1. BiAs2InSe2Te4 (space group #6), (001)-plane biaxial strain: -1.5%: sX-LDA calculated band gap 0.25 eV
2. Sc4Sb2GeP (space group #164): HSE calculated band gap 0.00 eV
3. MgY2Ni4Ge3 (space group #115): GGA-PBEsol calculated band gap 0.00 eV
4. NaBe4P3 (space group #166): HSE calculated band gap 1.47 eV
5. RuCo2Ni (space group Cm), at 16 GPa: GGA-PBEsol calculated band gap 0.00 eV
6. AgScInAl (space group #47), uniaxial [010] strain of +1.5%, laterally clamped: GGA-PBEsol calculated band gap 0.00 eV
7. KLaBr4 (space group #123): WC calculated band gap 2.56 eV
8. RuTiTaO6 (space group #102): GGA-PBEsol calculated band gap 0.00 eV
9. orpiment (As2S3) (space group P21/c), -3.6% uniaxial strain along [001], other dimensions held: GW (G₀W₀@HSE06) calculated band gap 2.81 eV [observed: unstrained As2S3 (monoclinic, P21/c): band gap 2.5 eV]
10. Ba2MgAgAl4 (space group #12), ε_[010] = +0.8%, uniaxial: GGA-PBEsol calculated band gap 0.00 eV
11. Ga2Te3 (space group #42): HSE06+D3(BJ) calculated band gap 0.00 eV [observed: Ga2Te3 (defect zincblende, F-43m): band gap 1.35 eV]
12. W3Se4 (space group #176): HSE calculated band gap 0.00 eV
13. rock-salt CdTe (space group #225), (110)-plane biaxial strain: +1.5%: HSE calculated band gap 0.00 eV [observed: unstrained CdTe (phase not stated): band gap 1.44 eV (298 K, one of two polymorphs)]
14. Ag2CuIn4 (space group #12), at a pressure of 1 GPa: LDA calculated band gap 0.00 eV
15. Ni3Sn-type Ni3In, (0001)-plane biaxial strain: +4.5%: HSE calculated band gap 0.00 eV [observed: unstrained Ni3In (P63/mmc): band gap 0 eV (a metal, no gap)]
16. In7AlSb8 (space group Amm2), -2% uniaxial strain along [010]: r2SCAN0 calculated band gap 1.47 eV